CoPd2Pt (Cm) | DFT (PBE) | net moment 0.73 μB per atom
HfMoZr2Te8, sheet | r2SCAN meta-GGA (remark: doubtful) | work function 5.08 eV
Ag₅CuSn₂ (Pm), under uniaxial strain of +1% in the [001] direction | DFT (PBEsol) | lattice constant a 5.022 Å | lattice constant b 4.694 Å | lattice constant c 5.949 Å | density 9.950 g/cm³ | mean distance to the nearest neighbour 2.848 Å | shortest distance from Ag to its first shell of neighbours 2.811 Å
Zr2HfO6 (P-3m1) | SevenNet-l3i5+D3(BJ) (machine-learned potential) | energy of formation -3.42 eV per atom
ordered Sn₀.₂₅Ge₀.₃₇₅Si₀.₃₇₅ (Pm) | DFT (PBEsol) (remark: doubtful: it includes the strain energy of another functional's geometry) | energy of formation 0.10 eV per atom
CdZn₅O₆ (P3m1), -1.5% (0001) biaxial strain, out-of-plane dimension fixed | DFT (PBE) | mean in-plane stress, positive in tension -4.190 GPa
WCl₆ (Im3̄m) | DFT-LDA | calculated smallest direct gap 1.938 eV
ordered GaSe₀.₅S₀.₅ (P3̄m1) | PBE+D3(BJ) | elastic constant C33 38.17 GPa | elastic constant C44 9.52 GPa | Poisson's ratio (Hill average) 0.243
InS (I4/mcm), under uniaxial strain of +1.5% in the [110] direction | r2SCAN meta-GGA | calculated smallest direct gap 0.447 eV [experimental value: unstrained InS (β, orthorhombic): smallest direct gap 2.58 eV]
B₆N₅P (P6̄2m) | rev-vdW-DF2 | energy of formation -0.88 eV per atom
Pb₂HfTiO₆ (Amm2) | r2SCAN meta-GGA | volume 13.5 Å³ per atom
K₂MgSnF₆ (C2/m) | DFT (PBE) | energy of formation -2.78 eV per atom
GeGa₂S₄ (I4̄m2) | MACE-MPA-0 (machine-learned potential) | volume 20.0 Å³ per atom
Cd2SnGeO6 (R3), at 4 GPa | DFT-LDA (remark: doubtful) | calculated smallest direct gap 1.157 eV
Sn2F3I (Cmcm) | DFT (PBEsol) | lattice constant a 4.268 Å | lattice constant b 13.52 Å | lattice constant c 9.039 Å | density 5.364 g/cm³ | mean distance to the nearest neighbour 2.393 Å | shortest distance from I to its first shell of neighbours 3.488 Å [experimental value: a = 4.371, b = 13.502, c = 9.34 Å (diffraction, on the paper's own axes)]
Pt2Se3Te (P3m1) | DFT-LDA | density of states within about 0.2 eV of the Fermi level 0.322 states/eV per atom